Simulation summary

At the r2SCAN+rVV10 level, delta′-niobium(III) nitride shows a D(E) averaged from about 0.2 eV below to about 0.2 eV above EF of 0.294 states/eV per atom and an average vF of 4.220 10⁵ m/s. According to PBEsol, EuAu2Sn (space group Fm-3m, cubic) (-2.4% (110) biaxial strain) (remark: doubtful) has a D(E) averaged from about 0.2 eV below to about 0.2 eV above EF of 1.022 states/eV per atom and an electron spin polarization in an energy window around EF of 66.11 %. According to rSCAN, rock-salt lanthanum monoantimonide (space group Fm-3m, cubic) (-2% (001) biaxial strain) has a D(E) averaged from about 0.2 eV below to about 0.2 eV above EF of 0.094 states/eV per atom. At the WC level, HfTiW2Mo2 (space group Imm2, orthorhombic) shows a D(E) averaged from about 0.2 eV below to about 0.2 eV above EF of 0.492 states/eV per atom. According to LDA, a free-standing 2D crystal of HfSnSe2Te2 (+4% in-plane uniaxial strain perpendicular to the shortest lattice vector) has a D(E) averaged from about 0.2 eV below to about 0.2 eV above EF of 0.209 states/eV per atom. At the PBEsol level, Li2MgCd (space group P6_3/mmc, hexagonal) shows a D(E) averaged from about 0.2 eV below to about 0.2 eV above EF of 0.460 states/eV per atom, an elastic constant C11 of 50.58 GPa, an elastic constant C12 of 38.17 GPa, an elastic constant C13 of 9.47 GPa, an elastic constant C33 of 41.24 GPa and an elastic constant C44 of -2.38 GPa. At the PBEsol level, Ni (nickel) (space group Fm-3m, cubic) shows a D(E) averaged from about 0.2 eV below to about 0.2 eV above EF of 1.583 states/eV per atom, an average vF of 3.011 10⁵ m/s, an electron spin polarization in an energy window around EF of -78.86 % and a maximum local spin moment of 0.672 μ_B. When Ni (Fm-3m) is measured, the ordered moment is 0.6 μB (for Ni, reduced to saturation at 0 K). At the revPBE level, a free-standing 2D crystal of NbSe2 (niobium(IV) selenide) shows a D(E) averaged from about 0.2 eV below to about 0.2 eV above EF of 0.921 states/eV per atom. According to PBE, Fe5CoPtNi (space group P4/mmm) (-1.6% uniaxial strain along [010]) has a D(E) averaged from about 0.2 eV below to about 0.2 eV above EF of 0.954 states/eV per atom, an electron spin polarization in an energy window around EF of -46.90 % and a maximum local spin moment of 2.631 μ_B. According to LDA, PbSrNb2O6 (space group P4/mmm, tetragonal) has a D(E) averaged from about 0.2 eV below to about 0.2 eV above EF of 0.324 states/eV per atom. At the r2SCAN+rVV10 level, Ga2AlN2Sb (space group P3m1) shows a D(E) averaged from about 0.2 eV below to about 0.2 eV above EF of 0.177 states/eV per atom. According to PBE, TaGe (space group P6_3/mmc, hexagonal) (relaxed at 4 GPa from wurtzite) has a D(E) averaged from about 0.2 eV below to about 0.2 eV above EF of 0.805 states/eV per atom, an average vF of 4.112 10⁵ m/s and an enthalpy relative to the zinc-blende phase of -695.1 meV per atom. According to vdW-DF-cx, LaNiAl2 (space group Cmmm, orthorhombic) (under biaxial strain of +1.5% in the (001) plane, other dimensions fixed) has a D(E) averaged from about 0.2 eV below to about 0.2 eV above EF of 0.795 states/eV per atom. At the PBEsol level, Ni3Tl2S2 (space group R-3m) shows a D(E) averaged from about 0.2 eV below to about 0.2 eV above EF of 0.617 states/eV per atom. At the PBEsol level, CuPdNiGa (space group F-43m, cubic) shows a D(E) averaged from about 0.2 eV below to about 0.2 eV above EF of 0.545 states/eV per atom and an average vF of 5.515 10⁵ m/s. At the PBE level, CoCuSnBi (space group P3m1, trigonal) shows a D(E) averaged from about 0.2 eV below to about 0.2 eV above EF of 0.678 states/eV per atom.